{"formula": "Pd2Sn3", "sg": "P63/mmc", "case": "-4.5% biaxial strain in the (10-10) plane, other dimensions held", "xc": "r2SCAN", "calculated energy band gap [eV]": 0.0}
{"formula": "Ba₅SnS₆", "sg": "C2/m, no. 12", "xc": "HSE06", "E_f [eV atom⁻¹]": -1.9}
{"formula": "Li2CuBiS4", "sg": "I-42m", "xc": "PBEsol", "atomic volume [Å³/atom]": 21}
{"formula": "Hf₂Te", "sg": "C2/m, no. 12", "case": "+1% (001) biaxial strain", "xc": "r2SCAN", "atomic volume [Å³/atom]": 24}
{"formula": "tetragonal perovskite SrHfO₃", "measured": "SrHfO3 (Pnma): band gap = 6.1 eV (film, spectroscopic ellipsometry)", "xc": "optB88-vdW", "calculated min. direct gap [eV]": 4.173}
{"formula": "C₂H₁₂Ga₂N₂", "sg": "P2₁/c, no. 14", "xc": "vdW-DF-C09", "electron effective mass m* [mₑ]": 1.02}
{"formula": "InGa₂Al₃N₆", "sg": "P3m1, no. 156", "xc": "PBE0@PBE", "calculated energy band gap [eV]": 3.0}
{"formula": "FeIr4In3", "sg": "P4/mmm", "case": "+2.4% biaxial strain in the (001) plane, other dimensions held", "xc": "LDA", "net spin moment [μB per atom]": 0.5}
{"formula": "Ni₇Ag₂", "sg": "P6̄2m, no. 189", "xc": "EAM (force field)", "lowest ω_opt(Γ) (< 0 if imaginary) [cm-1]": -25.42}
{"formula": "ordered In₀.₅Ga₀.₅Se", "sg": "Fd3̄m, no. 227", "xc": "HSE06", "density of states N(E) averaged over approximately EF ± 0.4 eV [states/eV per atom]": 0.236}
{"formula": "Hg2ZnSeTe2", "sg": "P3m1", "xc": "PET-OMat-S (machine-learned potential)", "E_f [eV atom⁻¹]": -0.3}
{"formula": "U₃O₈", "sg": "Cmmm, no. 65", "case": "initialized in the C222 phase", "xc": "BEEF-vdW", "highest spin magnetic moment among all atomic sites [μB]": 0.779}